First-principles data

formula  space group  method  remark  formation enthalpy [eV/atom]  expt.
Al₃InP₂As₂  Pmm2  PBEsol  -  -0.41  -
Ta3V2CN4  P-6m2  LDA  doubtful: it includes the strain energy of another functional's geometry  -1.26  -
TiNbGe  I4/mmm  MS-PBEl  -  -0.56  -
Al₂Se₃ (aluminum selenide)  Cc  r2SCAN+rVV10  -  -0.99  formation enthalpy -566.8 kJ/mol (powder, 298 K, tabulated standard enthalpy of formation)
Zn2GeTe4  I-4  HSE06  -  -0.36  -
Ta3Nb2W  Cmmm  r2SCAN-L  -  -0.02  -
InCuNiNb  F4̄3m  HSE06  -  -0.09  -
Be₂Si₂PSb₃  C2  mBEEF  -  -0.05  -
Ga₃Ir₂  P3̄m1  PBEsol  -  -0.36  -
CoZr₂Si₂  Immm  PBEsol  -  -0.96  -
V₂NbTaC₂  P3m1  LDA  doubtful: it includes the strain energy of another functional's geometry  -0.51  -
YCuAl2  Cmcm  SevenNet-l3i5 (machine-learned potential)  doubtful: it relaxed to a cell whose proportions differ from the given one's by over 8%  -0.50  -
ZnPb₅MgTe₇  R3m  r²SCAN  -  -0.43  -
Mg4SiGeO8  I-4  r2SCAN+D3(BJ)-ATM  -  -2.78  -
HfTaAl  Ima2  PBEsol  -  -0.20  -
SiGe₅N₈  Cc  r2SCAN+D3(BJ)-ATM  -  -0.39  -
Mo2O2BrCl7  P1  r2SCAN+D3(BJ)  -  -1.28  -
CaSrO₂  I4₁/amd  MACE-MPA-0 (machine-learned potential)  -  -2.94  -
Pd₂RhSc  P4/mmm  LDA  -  -0.73  -
Na₂TeBr₄I₂  I4/m  MACE-MPA-0 (machine-learned potential)  -  -0.97  -
AgZnScY  F4̄3m  rSCAN  -  -0.34  -
Cu2HgSnSe2Te2  Fmm2  optB88-vdW  -  -0.17  -
Pb4CdS4Se  R3m  SevenNet-l3i5 (machine-learned potential)  -  -0.53  -
Zn₂MgRbKSe₄  Cm  optB88-vdW  doubtful: it includes the strain energy of another functional's geometry  -1.07  -
V2CSn MAX phase  P63/mmc  SevenNet-l3i5 (machine-learned potential)  -  -0.38  -
Ta3WSi2  Fmm2  PBEsol  -  -0.49  -
InAu₆Mg  P6̄m2  r2SCAN+rVV10  -  -0.27  -
InRb₃I₄  Cmmm  PET-OMat-S (machine-learned potential)  -  -1.35  -
HgSb₂S₄  C2/m  r2SCAN+rVV10  -  -0.36  -
Ti2Nb2CN3  Imm2  PBEsol  -  -1.39  -
AlIn₄CuTe₈  P4̄2m  PET-OMAD-S (machine-learned potential)  -  -0.27  -
Bi₂In₂NiAg  F222  HSE06  -  0.06  -